formula & symmetry & system & measured & functional & calculated band gap [eV] \\
\hline
Na2O3Pb2 & I2_13 & - & - & G0W0 with spin-orbit coupling & 1.81 \\
CuS2Sc & P3m1 & - & band gap 1.8 eV (optical absorption) & r²SCAN & 1.09 \\
ClO2PbY & I4mm & - & - & r²SCAN & 3.66 \\
AgCl4OTa & C2 & - & - & HSE & 3.33 \\
NaTlO & P3m1 & - & - & r²SCAN & 1.29 \\
In4Se5 & P3m1 & - & - & HSE06+D3 & 0.98 \\
LaO4Pa & R-3m & - & - & r2SCAN+rVV10 & 3.67 \\
NaYMgSb2 & P3m1 & start: r²SCAN & - & GW (G0W0 from r2SCAN) & 1.29 \\
Al2MgSi2 & I-42d & - & - & HSE & 0.29 \\
AsGePZn & I2_12_12_1 & - & - & HSE & 1.63 \\
INbO2 & Ama2 & - & - & HSE & 1.47 \\
Al3SiCN3 & Pmn21 & - & - & HSE & 4.56 \\